K3AuSe2 (R-3c): calculated and measured properties

Volume: calculated: DFT (PBEsol) 34.07 Å³/atom; r2SCAN+rVV10 33.96 Å³/atom; DFT-LDA 31.93 Å³/atom; r2SCAN meta-GGA 34.88 Å³/atom; HSE06 hybrid DFT 35.59 Å³/atom; MACE-MPA-0 (machine-learned potential) 35.98 Å³/atom; PBEsol+D3(BJ) 31.85 Å³/atom; PET-OMAD-S (machine-learned potential) 34.04 Å³/atom; MS-B86bl 37.65 Å³/atom; DFT (PBE) 36.12 Å³/atom | expt.: 34.49 Å³/atom (diffraction)
Lattice constant c: calculated: HSE06 hybrid DFT 18.31 Å; r2SCAN meta-GGA 18.21 Å | expt.: 18.09 Å (diffraction)
Lattice constant a: calculated: HSE06 hybrid DFT 8.986 Å; r2SCAN meta-GGA 8.922 Å | expt.: 8.903 Å (diffraction)